Calculated properties

At the HSE06 hybrid DFT level, the (001) surface of Cs3SmP2S8 (space group P21/c) (ending in Cs over S, from the bulk band edges) (remark: 4f levels left out) shows an ionization energy of 4.63 eV. At the r²SCAN+rVV10 with HSE06 band edges level, a sulfur monovacancy (V_S) in orthorhombic PdS₂ (space group Pbca) (optimal growth conditions for forming the defect) (remark: further charges may be stable) shows a formation energy with Fermi level in mid gap of 2.67 eV. According to r²SCAN with HSE06 band edges, germanium on the antimony site (Ge_Sb) in Ti₂Pd₂AlSb (space group I4̄2d) (optimal growth conditions for forming the defect) has a formation energy with Fermi level in mid gap of 1.04 eV. According to PBE0, a titanium–vacancy defect pair (Ti_Zr–V_Zr) in baddeleyite (ZrO₂) (remark: the host may rearrange around Ti_Zr–v_Zr(0); Ti_Zr–v_Zr can rearrange into a lower defect; the host may rearrange around v_Zr(0); v_Zr can rearrange into a lower defect) has a binding energy (positive if they attract) (Ti_Zr(0) + v_Zr(0) → Ti_Zr–v_Zr(0)) of 0.44 eV. According to r2SCAN meta-GGA, gallium on the phosphorus site (Ga_P) in InP has a metastable transition level above valence band (+4/+3) of -0.21 eV. At the r2SCAN meta-GGA level, the Sr₂Cu₂O₅(0 1 0) surface (space group Pbam) (a half layer of O termination above O and Cu) shows an outer atoms move out from slab middle (O) of -0.23 Å. According to r2SCAN meta-GGA, Cu₁₂Sb₄S₁₃ (space group I4̄3m) has a formation energy of -0.31 eV/atom. Experiment gives Cu12Sb4S13 (I-43m) a formation enthalpy of -929.8 kJ/mol, or -0.3323 eV/atom (powder, 298 K, EMF with a Cu+ solid electrolyte). At the r2SCAN meta-GGA level, a neutral Sr vacancy in SrAg2Sn2 (space group I4/mmm) (Sr-rich) shows a formation energy of 3.61 eV. At the r²SCAN+rVV10 level, a small electron polaron in RbDyS₂ (space group R3̄m) (remark: no self-trapped carrier was found) shows a trapping energy of 0.00 eV. According to r2SCAN meta-GGA, the SrPtAs(101̄2) surface (space group P6₃/mmc) (PtAs termination above 2 Sr) has a tensile surface stress averaged over directions of 0.3 N/m. According to r2SCAN meta-GGA, the CuInSeS(1 1 0) surface (space group Cc) (S termination above In and, on the other side, Cu termination above S) has a mean surface energy of 0.50 J/m² and a mean tensile surface stress averaged over directions of -0.2 N/m. At the r²SCAN+rVV10 with HSE06 band edges level, In on Cd's site in MgCdSe2 (space group P-4m2) (in the growth that favours it most) (remark: further charges may be stable) shows a formation energy with Fermi level at valence band top (charge +1) of -1.51 eV and a formation energy with Fermi level at valence band top (charge -1) of 3.76 eV.